Calculated properties

DFT (PBEsol) run on YNi2Pb (P63/mmc) finished: volume per atom = 17.7 Å^3/atom
HSE06 hybrid DFT run on cubic Fr₂TeCl₆ (Fm-3m), biaxial ε∥ = +2.4%, (110) plane finished: calculated direct band gap = 3.741 eV, optical transition energy (median) = 8.928 eV
rVV10 run on NpH2 (Fm-3m), +0.8% biaxial strain in the (001) plane (remark: not the ground state) finished: net magnetic moment μ = 1.31 μB/atom
DFT (PBEsol) run on cubic Sc₂Ti₂O₇ (Fd-3m) finished: CBM effective mass = 1.08 m_0
HSE06 hybrid DFT run on monoclinic Y₂Ge₂O₇ (yttrium digermanate) (C2/c) finished: calculated energy gap = 5.84 eV
DFT (PBEsol) run on hexagonal ZrRuSi (P-62m) finished: n(193 nm) = 1.973, imaginary refractive index (193 nm) = 1.846
DFT (PBEsol) run on orthorhombic Sr₂Y₄Au₄ZnAgIn₆ (Imm2) finished: ΔEf = -0.65 eV/atom
SevenNet-l3i5 (machine-learned potential) run on Hf3Zr3CoBi2 (P-62m) (remark: without LO-TO splitting) finished: highest Γ-point phonon frequency = 193 1/cm
PET-OMat-S+D3(BJ) (machine-learned potential) run on orthorhombic In₂GaBP₄ (Amm2) finished: energy relative to the ordered Pmm2 structure = -19.38 meV atom⁻¹
MS0 run on Pd2Al3 (P63/mmc) finished: ΔEf = -0.66 eV/atom
HSE06 hybrid DFT run on ilmenite-type zinc metatitanate (R-3), biaxial ε∥ = +3%, (0001) plane finished: unit cell dimension a = 5.225 Å, c = 13.62 Å, mass per unit volume = 4.987 g/cm³, mean nearest-neighbour distance = 1.926 Å, min. O–1NN distance = 1.892 Å, longest center-to-vertex distance in the O coordination polyhedron = 2.292 Å; vs observed: unstrained ZnTiO3 (R-3): density = 5.12 g/cm³ (298 K); unstrained ZnTiO3 (ecandrewsite (ilmenite type), R-3): a = 5.077, c = 13.92 Å (powder)
HSE06 hybrid DFT run on monoclinic Na₂AuCuSe₂ (C2/m) finished: calculated energy gap = 1.37 eV
DFT (PBEsol) run on Sc4InGaC2 (R-3m) finished: wavenumber of the lowest-lying optical phonon at the Brillouin zone centre (negative if imaginary) = 58.51 1/cm
r2SCAN meta-GGA run on hexagonal Zr₃Cu₄SiGe (P-6) finished: ΔEf = -0.55 eV/atom
DD-RSH-CAM run on rhombohedral Ba₂BiCl (R-3m) finished: calculated energy gap = 1.54 eV
HSE06 hybrid DFT run on rhombohedral Sc₄AuCu₂Ga (R-3m) finished: volume per atom = 18.4 Å^3/atom
r2SCAN meta-GGA run on Ca4Co3Ir3Pb2 (R-3m), +3% biaxial strain in the (0001) plane finished: density of states within about 0.4 eV of the Fermi energy = 0.670 states/eV per atom, spin polarization near the Fermi level = -22.01 %, highest spin moment of any atom = 1.886 Bohr magnetons, E_strained − E_unstrained = 17.98 meV atom⁻¹, average of the two in-plane principal stresses (tension taken as positive) = 4.688 GPa
r2SCAN meta-GGA run on CdSnO3 (R-3), R-3 order with 62% unlike pairs (remark: doubtful: the gap is so narrow that the bands may be crossed or inverted) finished: calculated energy gap = 0.07 eV; vs observed: CdSnO3 (Pnma): band gap = 3.0 eV (powder)
vdW-DF3-opt2 run on BaZn2Si (P63/mmc) (remark: doubtful: it includes the strain energy of another functional's geometry) finished: ΔEf = -0.19 eV/atom
r2SCAN meta-GGA run on tetragonal YZrPt₆ (P4/mmm) finished: volume per atom = 16.7 Å^3/atom
MACE-MPA-0 (machine-learned potential) run on cubic TaPt₂ (Fd-3m) finished: polycrystalline longitudinal sound velocity = 4.465 km/s, transverse elastic wave velocity in the polycrystal = 2.389 km/s, elastic-constant Debye temperature TD = 312.6 K
DFT (PBEsol) run on MoGa2 (P6222) finished: ΔEf = -0.02 eV/atom
DFT (PBEsol) run on tetragonal VCr₅Sn₂ (P-4m2) finished: density of states within about 0.2 eV of the Fermi energy = 0.871 states/eV per atom
DFT (PBEsol) run on monoclinic Ba₂BiTaO₆, +1.5% uniaxial strain parallel to [001] finished: optical transition energy (median) = 6.250 eV, E_strained − E_unstrained = 1.717 meV atom⁻¹, σ_uniaxial (tensile > 0) = 2.495 GPa
optB88-vdW run on trigonal TaSn₂S₃Se₃ (P3m1) (remark: doubtful: it includes the strain energy of another functional's geometry) finished: ΔEf = -0.58 eV/atom
PET-OMAD-S (machine-learned potential) run on trigonal ordered Cs₁.₅Rb₁.₅Bi (P3m1) finished: Hill-averaged shear modulus GH = 5.99 GPa, modulus of elasticity (Hill average) = 14.78 GPa, elastic stiffness coefficient c11 = 18.52 GPa, elastic stiffness coefficient c12 = 6.10 GPa, elastic stiffness coefficient c13 = 3.68 GPa, elastic stiffness coefficient c33 = 19.23 GPa
MACE-MPA-0+D3(BJ) (machine-learned potential) run on monoclinic BeCuGaTe₃ (Cc) finished: volume per atom = 25.4 Å^3/atom
MACE-MPA-0 (machine-learned potential) run on tetragonal CaCdZnSi₂ (I-4m2) finished: volume per atom = 20.0 Å^3/atom
PET-MAD-S 1.6 (machine-learned potential) run on hexagonal Al₃Y₃AgCuHg (P-6) finished: K0 = 74 GPa
vdW-DF2 run on rhombohedral SnGe₃Si₁₀ (R3m) finished: density of states within about 0.4 eV of the Fermi energy = 0.088 states/eV per atom
DFT (PBEsol) run on Lu3Al7 (Cmmm) (remark: without LO-TO splitting) finished: highest Γ-point phonon frequency = 278 1/cm
r2SCAN meta-GGA run on Y6ScGaN8 (P2/m) finished: unit cell dimension a = 5.908 Å, cell length b = 3.371 Å, c = 11.11 Å, mass per unit volume = 5.782 g/cm³, mean nearest-neighbour distance = 2.354 Å, β angle of the conventional unit cell = 99.40 deg